Simulation summary

formula  space group  system  lab value  theory  ΔEf [eV per atom]
intermetallic FePdBe2  I4/mmm, No. 139  -  -  DFT-r2SCAN  -0.2
intermetallic La5ScTl2  P4/mmm, No. 123  -  -  DFT-r2SCAN  -0.3
YGa2  P6/mmm  -  formation enthalpy = -204.3 kJ/mol (powder, high-temperature direct synthesis calorimetry)  DFT-r2SCAN  -0.8
intermetallic LuRh2In  Fm-3m, No. 225  -  -  DFT-r2SCAN  -0.9
KAg2VO4  I-42m  -  -  DFT-r2SCAN  -1.6
Mg4As2Te  R-3m, No. 166  -  -  r2SCAN+rVV10  -0.8
TiSi11N16  P-4, No. 81  -  -  DFT-r2SCAN  -1.2
delafossite copper gallium oxide  -  -  -  r2SCAN+rVV10  -1.6
scandium zirconium nitride ScZr2N  P63/mmc, No. 194  -  -  DFT-r2SCAN  -1.0
CdTc2O6S2  P-3m1, No. 164  -  -  DFT-r2SCAN  -1.1
scandium rhenium silicide Sc2Re3Si4  P21/c, No. 14  -  -  DFT-r2SCAN  -0.7
manganese rhodium tin antimonide Mn2Rh4SnSb  R-3m, No. 166  -  -  DFT-r2SCAN  -0.5
KNa2BP2  I4/mmm, No. 139  -  -  r2SCAN+rVV10  -0.5
VCrP  Pnma  -  -  DFT-r2SCAN  -0.6
lead gallium niobium oxide Pb2GaNbO6  Amm2, No. 38  non-spin-polarized  -  DFT-r2SCAN  -2.1
KCaI3  Pnma  -  -  r2SCAN+rVV10  -1.8